{"formula": "Cd8SeS3Te4", "sg": "P3m1", "xc": "PET-MAD-S 1.6 (machine-learned potential)", "energy of formation [eV per atom]": -0.65}
{"formula": "(11-20)-oriented alpha-nickel monosulfide surface", "case": "film 6.8 angstroms in thickness", "xc": "DFT-r2SCAN", "surface energy [J/m²]": 0.28}
{"formula": "cuprostibite (dicopper antimonide)", "case": "(001) surface plane, film 18.4 angstroms in thickness", "xc": "DFT (LDA)", "remark": "doubtful: it includes the strain energy of another functional's geometry", "surface energy [J/m²]": 0.72}
{"formula": "(11-20)-oriented CuPt-ordered AlGaAs2 surface", "sg": "R3m", "case": "film 4.0 angstroms in thickness", "xc": "MS2", "calculated band gap [eV]": 1.94}
{"formula": "hexagonal-diamond Ge", "sg": "P63/mmc", "experiment": "Ge (Fd-3m): volume = 22.64 Å³/atom (298 K, diffraction)", "xc": "PET-OMAD-S (machine-learned potential)", "volume [Å³ per atom]": 22.8}
{"formula": "Ti2CN", "sg": "R-3m", "case": "neutral Ti vacancy, 28-atom cell, from the pure elements", "xc": "DFT-PBE", "defect formation energy [eV]": 5.63}
{"formula": "(001)-oriented rock-salt scandium mononitride surface", "sg": "Fm-3m", "case": "film 4.5 angstroms in thickness", "xc": "DFT-PBEsol", "electron affinity [eV]": 3.00}
{"formula": "Ag4BC3", "sg": "P-6m2", "xc": "DFT-r2SCAN", "energy of formation [eV per atom]": 0.75}
{"formula": "CsCd4As3 (cesium cadmium arsenide)", "sg": "R-3m", "case": "(11-20) surface plane, film 4.5 angstroms in thickness", "xc": "DFT-r2SCAN", "mean distance to the nearest neighbour [Å]": 2.731, "distance between the film's outermost nuclei [Å]": 3.839, "shortest distance between two atoms [Å]": 2.543}
{"formula": "MgCdTe2", "sg": "I-42d", "case": "(110) surface, 4.6 Å film", "xc": "PBE0@PBE", "ionization potential [eV]": 6.50}
{"formula": "magnesia", "case": "slab model of the (001) surface, thickness ≈ 8 Å", "xc": "HSE06@PBE", "electron affinity [eV]": 1.28}
{"formula": "GeSn2Si3N8", "sg": "Pm", "xc": "DFT-r2SCAN", "energy of formation [eV per atom]": -0.52}